First-principles data

Task: estimate the r2SCAN result for Ag (No. 229).
Answer: volume per atom 17.5 Å³ per atom
In experiments on Ag (Fm-3m), the volume is 17.06 Å³/atom (diffraction).